First-principles data

Task: estimate the PET-OMAD-S+D3(BJ) (machine-learned potential) result for TlGaSeTe (R3m).
Answer: second-order elastic constant C44 18.20 GPa

Q: What does DFT-PBE give for TiZrBa2O6 (Fm-3m)?
A: The Voigt-Reuss-Hill Poisson ratio ν_VRH is 0.243, the longitudinal sound velocity vl (polycrystalline) is 6.880 km/s, the transverse acoustic velocity vT in polycrystalline form is 4.010 km/s and the Debye temperature from elastic constants is 549.6 K.

Q: What does PET-OMAD-S (machine-learned potential) give for WTaCN (P3m1)?
A: The second-order elastic constant C44 is 230.7 GPa, the Voigt-Reuss-Hill Poisson ratio ν_VRH is 0.248, the longitudinal sound velocity vl (polycrystalline) is 6.337 km/s, the transverse acoustic velocity vT in polycrystalline form is 3.669 km/s and the Debye temperature from elastic constants is 552.3 K.

Experimentally, BaTiO3 (R3m) at ambient pressure has a volume of 12.84 Å³/atom (diffraction).
Q: What does DFT-PBE give for rhombohedral BaTiO3 (R3m) (at 4 GPa)?
A: The average volume per atom is 13 Å³/atom.

Q: What does rigid-ion Morse (force field) give for Sc2GeSiO7 (Cm) (biaxially strained by +0.8% in the (010) plane)?
A: The strain energy is 1.028 meV per atom and the mean in-plane normal stress in the tension-positive convention is 1.704 GPa.

When unstrained YTaO4 (C2/c) is measured, the band gap is 5.0 eV (transmittance).
Q: What does HSE06@PBE give for M'-yttrium tantalate (P2/c) (biaxially strained by +2% in the (010) plane)?
A: The computed minimum vertical band gap is 6.250 eV.

In the lab, unstrained MgGeO3 (ilmenite, R-3) shows a density of 4.97 g/cm³.
Q: What does DFT-PBEsol give for perovskite magnesium metagermanate (biaxially strained by +0.5% in the (001) plane)?
A: The cell length a is 5.169 angstrom, the length of lattice vector b is 7.287 angstrom, the c is 4.946 angstrom, the ρ_calc is 5.167 g/cm^3, the mean NN distance is 1.931 angstrom and the shortest Mg–X distance (X in the first shell) is 2.036 angstrom.

Q: What does DFT-r2SCAN give for TiWSi2 (P-6m2) (remark: without LO-TO splitting)?
A: The maximum zone-center phonon frequency (no LO-TO splitting) is 425 1/cm.

Q: What does GW (G₀W₀@PBEsol) give for WSTe (R3m) (at 4 GPa)?
A: The computed minimum vertical band gap is 1.639 eV.

Q: What does DFT-PBEsol give for TlGaSe2 (I4/mcm)?
A: The isotropic shear modulus μ (Hill approximation) is 16.35 GPa, the Young's modulus E in the Hill approximation is 42.09 GPa, the second-order elastic constant C11 is 49.57 GPa, the second-order elastic constant C12 is 20.83 GPa and the second-order elastic constant C13 is 18.23 GPa.

Task: estimate the PBE+D3(BJ) result for WSSe (P-6m2) (biaxially strained by -3% in the (0001) plane).
Answer: cell length a 3.119 angstrom, c 12.60 angstrom, ρ_calc 9.227 g/cm^3, mean NN distance 2.456 angstrom, shortest S–X distance (X in the first shell) 2.401 angstrom and largest S–ligand distance in the first coordination shell 2.401 angstrom

Q: What does DFT-PBEsol give for MoTiC2 (Pmm2)?
A: The mean density of states in a window of roughly ±0.2 eV centred on EF is 0.858 states/eV per atom and the Fermi velocity averaged over the Fermi surface is 2.613 10⁵ m/s.

Task: estimate the DFT-PBE result for InCo4Fe2Si (R-3m) (remark: doubtful).
Answer: mean density of states in a window of roughly ±0.2 eV centred on EF 0.508 states/eV per atom and spin polarization near the Fermi level -22.78 %

Q: What does PET-OMat-S (machine-learned potential) give for MoV3O6 (R3) (biaxially strained by +0.8% in the (0001) plane)?
A: The strain energy is 1.236 meV per atom and the mean in-plane normal stress in the tension-positive convention is 2.213 GPa.

Task: estimate the rev-vdW-DF2 result for ZnGeO2 (P4mm).
Answer: CBM effective mass 0.88 m₀

Task: estimate the DFT-PBEsol result for titanium monosilicide (TiSi) (Cmmm) (remark: without LO-TO splitting).
Answer: maximum zone-center phonon frequency (no LO-TO splitting) 363 1/cm

Q: What does rev-vdW-DF2 give for an isolated sheet of molybdenum disulfide (MoS2) (+1% equibiaxial in-plane strain)?
A: The computed band gap Eg is 1.5 eV.

Q: What does DFT-PBEsol give for AlInAsSb (P3m1) (at the lattice parameters of InAlPSb)?
A: The isotropic shear modulus μ (Hill approximation) is 25.89 GPa, the Young's modulus E in the Hill approximation is 69.02 GPa, the second-order elastic constant C11 is 107.2 GPa, the second-order elastic constant C12 is 54.02 GPa, the second-order elastic constant C13 is 41.81 GPa and the second-order elastic constant C33 is 129.6 GPa.

Q: What does DFT-PBE give for ordered Sn0.25Si0.75O2 (Fmm2) (at 2 GPa)?
A: The largest O–ligand distance in the first coordination shell is 1.637 angstrom and the volume strain εV is -2.102 %.

Q: What does PBE+SOC give for CdHgSeTe (P3m1) (-3% biaxial strain in the (0001) plane, other dimensions held)?
A: The strain energy is 17.49 meV per atom and the mean in-plane normal stress in the tension-positive convention is -2.994 GPa.

Task: estimate the HSE06@PBE result for hafnium germanate (HfGeO4) (P-4m2).
Answer: computed band gap Eg 2.6 eV

Q: What does DFT-PBE give for CuAgF2 (P4/mmm)?
A: The computed band gap Eg is 0.0 eV.

Task: estimate the LAK result for NbHfSi4 (Amm2).
Answer: mean density of states in a window of roughly ±0.2 eV centred on EF 0.406 states/eV per atom

Task: estimate the DFT-r2SCAN result for ordered Hf0.5Zr0.5Se2 (I-4m2) (uniaxial [001] strain of +3%).
Answer: computed band gap Eg 0.2 eV

Task: estimate the DFT-PBE result for bromide of Millon's base (Hg2NBr) (R3m) (at 2 GPa).
Answer: average volume per atom 24 Å³/atom

Task: estimate the DFT-PBEsol result for willemite-II silicon nitride (-1.5% equibiaxial strain in (001), other strain components zero).
Answer: strain energy 7.941 meV per atom and mean in-plane normal stress in the tension-positive convention -9.045 GPa

Q: What does DFT (LDA) give for SnGe2SeTe2 (P3m1)?
A: The E_f is -0.2 eV/atom.

Task: estimate the DFT (LDA) result for ordered Mg0.4Zn0.6O (R3m).
Answer: average volume per atom 12 Å³/atom

Task: estimate the vdW-DF-C09 result for RuIrNiSi6 (P3m1).
Answer: average volume per atom 15 Å³/atom

Task: estimate the EAM (force field) result for Au3Pd (C2/m) (biaxially strained by +1.6% in the (100) plane).
Answer: strain energy 5.070 meV per atom and mean in-plane normal stress in the tension-positive convention 2.958 GPa

Q: What does DFT-PBE give for In3Sn (Cmmm) (-0.75% biaxial strain in the (010) plane) (remark: doubtful)?
A: The strain energy is 0.776 meV per atom.

Task: estimate the AM05 result for Ru2LaKO6 (P4/mmm) (+3.6% shear deformation between [110] and [001]) (remark: doubtful).
Answer: largest local spin magnetic moment μ_spin 0.003 μ_B